hybrid DFT (HSE06) gives ordered Zn<sub>0.75</sub>Hg<sub>0.25</sub>S<sub>0.25</sub>Se<sub>0.25</sub>Te<sub>0.5</sub> [Cm, monoclinic] a mean atomic volume of 27 Å3/atom.

PET-MAD-S 1.6+D3(BJ) (machine-learned potential) gives CsRbH4N2 [Pm] (-1.5% biaxial strain in the (001) plane) a mean atomic volume of 16 Å3/atom.

PET-OMAD-S (machine-learned potential) gives ordered Sn<sub>0.4</sub>Ge<sub>0.3</sub>Si<sub>0.3</sub> [R3m, rhombohedral] a mean atomic volume of 26 Å3/atom.

hybrid DFT (HSE06) predicts that CuScSi2O6 [R32] has a mean atomic volume of 8 Å3/atom.

DFT-PBEsol gives ScTiZr<sub>6</sub>Cu<sub>4</sub> [I4mm, tetragonal] a mean atomic volume of 18 Å3/atom.

AM05 predicts that MgO2 [Pa-3] has a mean atomic volume of 10 Å3/atom.

BLYP gives Li2PtAl [F-43m] a mean atomic volume of 14 Å3/atom. In the lab, it shows a volume of 13.47 Å³/atom (diffraction).

DFT (r2SCAN) gives Rb<sub>4</sub>AuI<sub>2</sub>Cl [P2/m, monoclinic] a mean atomic volume of 45 Å3/atom.